DFT results

Compound & Space group & Case & Method & Remark & Result & experiment \\
\hline
ilmenite-type LiTaO3 & R-3 & - & PBE & - & formation energy -2.69 eV atom⁻¹ & LiTaO3 (hexagonal, R3c): formation enthalpy -1419.2 kJ/mol (298 K) \\
Cu7Zn & P2/m & -3% uniaxial strain along [100] & PBE & - & mean density of states in a window of roughly ±0.2 eV centred on E$_F$ 0.315 states/eV per atom & - \\
Al$_4$Pd$_3$Ag$_3$La$_2$ & Amm2, orthorhombic & -2.4% biaxial strain parallel to (100) & PET-MAD-S 1.6 (machine-learned potential) & - & average volume per atom 18.6 Å3/atom & - \\
karrooite (Ti$_2$MgO$_5$) & Cmcm, orthorhombic & - & vdW-DF2 & - & calculated lowest direct band-gap energy E$_{dir}$ 2.819 eV & band gap 3.4 eV (pseudobrookite) \\
CuMgP & P$\bar{6}$2m, hexagonal & - & PET-OMat-S (machine-learned potential) & - & Hill shear modulus 48.33 GPa; VRH-averaged elastic modulus E 124.0 GPa; elastic constant C$_{11}$ 170.9 GPa; elastic constant C$_{12}$ 58.68 GPa; elastic constant C$_{13}$ 55.78 GPa; elastic constant C$_{33}$ 172.2 GPa & - \\
InYN$_2$ & R$\bar{3}$m, rhombohedral & - & PBE & - & elastic constant C$_{13}$ 80.09 GPa; elastic constant C$_{33}$ 282.6 GPa; elastic constant C$_{44}$ 61.44 GPa & - \\
Nb$_3$HfS$_8$ & I$\bar{4}$2m, tetragonal & keeping the HfZr$_3$S$_8$ lattice & PBE & - & calculated band-gap energy 0.00 eV & - \\
Pt$_2$Si & P6$_3$/mmc, hexagonal & - & PBEsol & doubtful: it relaxed to a cell whose proportions differ from the given one's by over 8% & average volume per atom 14.5 Å3/atom & Pt2Si (I4/mmm): volume 15.49 Å³/atom (diffraction) \\
bixbyite Al$_2$O$_3$ & Ia$\bar{3}$, cubic & - & PBEsol & doubtful & hole conductivity effective mass (directional harmonic mean) 3.056 m0 & - \\
Zn$_2$Mg$_5$O$_7$ & C2/m, monoclinic & +1.5% biaxial strain parallel to (100) & PBE & - & a-axis lattice constant 13.06 angstrom; lattice parameter b 3.069 angstrom; lattice parameter c 7.515 angstrom; ρ$_{calc}$ 4.334 g/cm3; ⟨d$_{NN}$⟩ 2.120 angstrom; smallest first-neighbour distance of oxygen 2.102 angstrom & - \\
cubic ZrBaO$_3$ & Pm$\bar{3}$m, cubic & +0.5% uniaxial strain parallel to [111] & PBE & doubtful & ε$_s$ 67.4 & unstrained ZrBaO3 (perovskite, Pm-3m): static permittivity 43 (298 K) \\
WS$_2$ & P6$_3$/mmc, hexagonal & +2% biaxial strain parallel to (0001) & PBE+D3(BJ) & without LO-TO splitting & ω$_{max}$(Γ) 428 cm^-1 & WS2 (P63/mmc): highest zone-centre phonon 438 cm⁻¹ (at 300 K, by infrared reflectance, on a pressed pellet) \\
L12 Ru$_3$Nb & - & -1.6% biaxial strain parallel to (001) & PBEsol & without LO-TO splitting & ω$_{max}$(Γ) 222 cm^-1 & - \\
ScInCu$_2$O$_4$ & P$\bar{3}$m1, trigonal & - & HSEsol & - & calculated lowest direct band-gap energy E$_{dir}$ 3.019 eV & - \\
Zr$_3$SiO$_4$ & Imm2, orthorhombic & - & PBE & - & mean density of states in a window of roughly ±0.2 eV centred on E$_F$ 0.405 states/eV per atom & - \\
TaNbCSi & R3m, rhombohedral & - & SevenNet-l3i5 (machine-learned potential) & - & bulk modulus B 179 GPa & - \\